With SCAN+rVV10, we obtain for rock-salt CdS (Fm3̄m, #225) (biaxially strained by +3.6% in the (111) plane) a volume per atom of 20.8 Å^3/atom. Experimentally, unstrained CdS (F-43m) has a volume of 24.81 Å³/atom (diffraction). With rVV10, we obtain for C₅Cl₃MnO₅Sn (P2₁/c, #14) a volume per atom of 19.2 Å^3/atom. Experiment gives C5Cl3MnO5Sn (P21/c) a volume of 20.69 Å³/atom (diffraction). Calculations on PbSnO₃ (I4/mcm, #140) (biaxially strained by +0.75% in the (001) plane) with PBEsol yield a volume per atom of 13.6 Å^3/atom. In the lab, unstrained PbSnO3 (Fd-3m) shows a volume of 15.39 Å³/atom (diffraction). Calculations on Mn₂RuGa (P4/mmm, #123) (under 4 GPa pressure) with MACE-MPA-0 (machine-learned potential) (remark: doubtful: it relaxed to a cell whose proportions differ from the given one's by over 8%) yield a volume per atom of 13.3 Å^3/atom. Calculations on Ti₄AuAsP₂ (P6̄m2, #187) with MS1 yield a volume per atom of 16.6 Å^3/atom. With MS-PBEl, we obtain for SrLaPt₂P₂ (P3̄m1, #164) a volume per atom of 21.7 Å^3/atom. Calculations on Cs₂HfBr₅I (I4mm, #107) with HSE06 yield a volume per atom of 40.0 Å^3/atom. Calculations on PtCu (P213) with EAM (force field) yield a volume per atom of 13.0 Å^3/atom. Calculations on Li₆PO₅I (F4̄3m, #216) (biaxially strained by +1% in the (001) plane) with MACE-MPA-0 (machine-learned potential) yield a volume per atom of 12.2 Å^3/atom. With PET-MAD-S 1.6 (machine-learned potential), we obtain for BaPbAg₂Te₂F₂ (P4mm, #99) a volume per atom of 23.9 Å^3/atom. Calculations on Pt2Al3 (P-3m1) with rMS-RPBEl yield a volume per atom of 16.1 Å^3/atom. With rigid-ion Morse (force field), we obtain for Ba₂ZnO₃ (Immm, #71) a volume per atom of 17.5 Å^3/atom. In the lab, Ba2ZnO3 (C2/c) shows a volume of 17.36 Å³/atom (diffraction). With PBEsol, we obtain for CsCl-type CoSi (Pm3̄m, #221) (spin-unpolarized) a volume per atom of 10.5 Å^3/atom. Calculations on Sc₅SeO₄ (R3̄m, #166) with HSE06 yield a volume per atom of 12.5 Å^3/atom. Calculations on inverse Heusler Fe₂CoGe (biaxially strained by -1% in the (110) plane) with r2SCAN yield a volume per atom of 11.5 Å^3/atom. Calculations on YSO (P1, #1) (ordered Cm structure with 64% unlike-atom pairs) with PBEsol yield a volume per atom of 17.6 Å^3/atom. With PBEsol, we obtain for MgZn3Se4 (P-43m) a volume per atom of 23.3 Å^3/atom. Calculations on SrMgO4 (C2) with MACE-MPA-0 (machine-learned potential) yield a volume per atom of 12.7 Å^3/atom. With PET-MAD-S 1.6 (machine-learned potential), we obtain for CuInSn (F4̄3m, #216) (uniaxial [100] strain of +1%) a volume per atom of 21.4 Å^3/atom. With PET-MAD-S 1.6 (machine-learned potential), we obtain for VMo2NbO8 (P2/m) a volume per atom of 10.8 Å^3/atom. With PET-OMat-S (machine-learned potential), we obtain for LaNi₂B₂C (I4/mmm, #139) a volume per atom of 11.7 Å^3/atom. With r²SCAN+D4, we obtain for Pr₂O₂S (P3̄m1, #164) a volume per atom of 18.4 Å^3/atom. Calculations on Mn₆NiBi₂ (P6̄2m, #189) with HSE06 yield a volume per atom of 20.0 Å^3/atom. Calculations on Cs₃InBr₆ (Fm3̄m, #225) with PBEsol yield a volume per atom of 42.5 Å^3/atom. With PET-OMat-S+D3(BJ) (machine-learned potential), we obtain for C₂₀H₁₆Br₂ (P1̄, #2) a volume per atom of 10.3 Å^3/atom. Experiment gives C20H16Br2 (P-1) a volume of 10.60 Å³/atom (133 K, diffraction). With PET-OMat-S (machine-learned potential), we obtain for Mg6MnAs2 (P-62m) (+1.5% uniaxial strain along [0001]) a volume per atom of 19.8 Å^3/atom. Calculations on MnB₂ (P6/mmm, #191) with r2SCAN (remark: not the ground state; doubtful) yield a volume per atom of 8.0 Å^3/atom. Experimentally, MnB2 (P6/mmm) has a volume of 7.92 Å³/atom (diffraction). Calculations on Y₅Ti₃N₈ (R3̄m, #166) (uniaxial [11̄00] strain of -1.6%) with PET-OMat-S (machine-learned potential) yield a volume per atom of 12.4 Å^3/atom. Calculations on Li₂MgSiS₄ (I4̄, #82) (biaxially strained by -1% in the (001) plane) with HSE06 yield a volume per atom of 20.1 Å^3/atom. With r2SCAN, we obtain for RbAgCu2H4 (F-43m) a volume per atom of 13.0 Å^3/atom. Calculations on Ti₂Cu₃Ru (Cmmm, #65) with HSE06 yield a volume per atom of 13.5 Å^3/atom. Calculations on Ru₂BiO₆ (P3̄1m, #162) (biaxially strained by +3% in the (0001) plane) with PBEsol yield a volume per atom of 12.6 Å^3/atom.